DFT results

With r²SCAN, we obtain for CeCuGe2 in Cmcm a largest site-resolved magnetic moment of 0.97 Bohr magnetons, a μ_0M_s of 0.00 T, an absolute spin polarisation at the Fermi level of 0.00 % and an energy of the lowest non-ferromagnetic order relative to the ferromagnetic state of -25 meV per magnetic atom.
With the study of a defect (r²SCAN, against HSE06's band edges), we obtain for a bismuth-on-zirconium substitution (Bi(Zr)) in ordered PbZr0.8Ti0.2O3 in Cm a formation energy of the defect with the Fermi level at mid-gap, under growth conditions that favour it of 0.97 eV.
Calculations on Ni2Cu3Ga8 in Cmmm with r²SCAN yield a mean E_vac for a set of vacancies of 0.19 eV.
Calculations on the (331) surface of luzonite-type InGa3P4 in P-43m with r²SCAN+rVV10 (remark: may be polar) yield a surface energy γ of 1.17 J m-2.
Calculations on rutile SnO2 with r²SCANh yield a computed Eg (direct) of 2.79 eV, a computed fundamental gap including spin–orbit effects of 2.80 eV, a ρ_calc of 6.98 g/cm³ and a formation energy ΔEcp relative to the most competing phases of -522 meV atom⁻¹. Experimentally, it has a band gap of 3.5 eV (approximate), a band gap of 3.5 eV (rutile) and a density of 6.95 g/cm³ (298 K).
Calculations on CaAl2O4 in P4122 with r²SCAN yield a net magnetization of 0.00 μ_B/atom.
With HSE, we obtain for Ba4Zr3TiO12 in P4/mmm a formation energy from the elements of -3.36 eV/atom.
Calculations on SrAu3In3 in Pmmn with r²SCAN yield a cell volume per atom of 23.5 A^3/atom.
With the study of doping limits (r²SCAN+rVV10, against HSE06's band edges), we obtain for Ag2CdSnTe4 in I-42m an n-type doping limit below the CBM of 0.123 eV and a p-type Fermi level limit above Ev of 0.07 eV.
Calculations on the (110) surface of Sr2ZnSi3 in Fmmm with r²SCAN yield an E_vac − EF of 3.40 eV.
With r²SCAN, we obtain for Na2Ni2B12O21 in C2/c a formation energy from the elements of -2.43 eV/atom.
Calculations on ordered TiGe0.5Si0.5 in P21/m with r²SCAN yield an incompressibility of 145 GPa.
With r²SCAN+rVV10, we obtain for Ta4BeAl in I422 a formation energy from the elements of -0.18 eV/atom.
With r²SCAN+rVV10, we obtain for the (105) surface of Sc5Sb4Te in Immm a surface energy γ of 0.69 J m-2.
With r²SCAN, we obtain for Ba2WO3F4 in Cc a cell volume per atom of 15.7 A^3/atom. When it is measured, the volume is 15.59 Å³/atom (diffraction).
Calculations on Cu9Au2Ge in P4/mmm with r²SCAN yield a cell volume per atom of 12.8 A^3/atom.
Calculations on PbIn2O5 in Cmcm with HSE yield a net magnetization of 0.00 μ_B/atom.
With r²SCAN, we obtain for FeAl4 in Im-3m a formation energy from the elements of -0.01 eV/atom.
Calculations on MnPt15Se16 in Fmm2 with r²SCAN yield a largest site-resolved magnetic moment of 4.28 Bohr magnetons, a μ_0M_s of 0.00 T and an energy of the lowest non-ferromagnetic order relative to the ferromagnetic state of -7 meV per magnetic atom.
With r²SCAN, we obtain for Li12AgPa3Se16 in C2 a formation energy from the elements of -1.29 eV/atom.
With r²SCAN, we obtain for a (0 1 1)-oriented surface of Gd2Co2Al in Immm an E_vac − EF of 3.07 eV.
With r²SCAN, we obtain for α-CdCrO4 a net magnetization of 0.00 μ_B/atom.
Calculations on Ca3Ga3SbSi2O14 in P321 with r²SCAN yield a cell volume per atom of 12.3 A^3/atom.
With r²SCAN, we obtain for a (0 1 0)-oriented surface of PrSnGe in Cmcm a r2SCAN molecular adsorption energy of N2 of -0.64 eV.